Compound  Space group  Functional  Remark  Enthalpy of formation [eV per atom]  experiment
WRh3  P63/mmc  GGA-PBEsol  -  -0.30  -
Sr2LaAl9  R-3m, rhombohedral  HSE  doubtful: it includes the strain energy of another functional's geometry  -0.30  -
Y2ScPt6Pd3  C2/m, monoclinic  r2SCAN+SOC  -  -0.99  -
Pd4Cu2InSn  Cmmm, orthorhombic  LAK  doubtful: it includes the strain energy of another functional's geometry  -0.33  -
V5Mo  Cmmm  HSE  -  -0.06  -
spinel cadmium aluminate  -  MACE-MPA-0 (machine-learned potential)  -  -2.58  formation enthalpy = -1917 kJ/mol (298 K, Kubaschewski's thermochemical tables)
Ag4TiGeS6  P1  optPBE-vdW  -  -0.54  -
TaNb3Ru4  Imm2  RPA@r2SCAN  -  -0.28  -
AlInTeS5  P1, triclinic  GGA-PBEsol  -  -0.45  -
K2CdO2  I4/mmm, tetragonal  PBEsol+D3  -  -1.32  -
Ta2WSi6  C222  GGA-PBEsol  -  -0.51  -
double perovskite cesium silver antimony bromide  -  AM05  doubtful: it includes the strain energy of another functional's geometry  -1.12  -
Pb2SnSSe2  I4mm  GGA-PBEsol  -  -0.51  -
Ti2Pd2InGa  P-6m2, hexagonal  PET-OMAD-S (machine-learned potential)  -  -0.56  -
MnFeCo2Ni6  Pm, monoclinic  DFT-LDA  doubtful: it includes the strain energy of another functional's geometry  0.09  -
YNaOS  R-3m, rhombohedral  GAM  -  -1.97  -
Rb6Te2SeS  P3, trigonal  TM  -  -1.04  -
LaPdAl  P-6m2  MACE-MPA-0 (machine-learned potential)  -  -0.74  -
WPt2Ni  I4/mmm, tetragonal  DFT-LDA  doubtful: it includes the strain energy of another functional's geometry  -0.26  -
Pt7Pd  Fm-3m, cubic  BLYP  doubtful: it includes the strain energy of another functional's geometry  0.06  -
PbSiO4  I-4  GGA-PBEsol  -  -1.65  -
LiCuHgSnS4  I-4, tetragonal  r²SCAN  -  -0.64  -
TiFeCoIn  F-43m, cubic  DFT-LDA  -  -0.27  -
Pd2In  Fd-3m, cubic  optB88-vdW  -  -0.18  Pd2In (Pnma): formation enthalpy = -181.2 kJ/mol, or -0.6261 eV/atom (powder, 320 K, liquid-tin solution calorimetry)
Ga2S2Te  Cc, monoclinic  SCAN+rVV10  -  -0.61  -
Mg3SSe2  Immm, orthorhombic  PET-OMAD-S (machine-learned potential)  -  -1.33  -
BaPdNiSi  R3m, rhombohedral  MACE-MPA-0 (machine-learned potential)  -  -0.54  -
Ba2CdH6  Fm-3m, cubic  r²SCAN  -  -0.39  -
CsGaAsH  P3m1, trigonal  RPA@r2SCAN  -  -0.46  -
Zr3Ir6Fe2Co  C2/m, monoclinic  DFT-LDA  doubtful: it includes the strain energy of another functional's geometry  -0.54  -
HfCr2SiC4  P3m1, trigonal  GGA-PBEsol  -  0.21  -
Ag2CuAl3  P-3m1, trigonal  PET-OMat-S (machine-learned potential)  -  0.00  -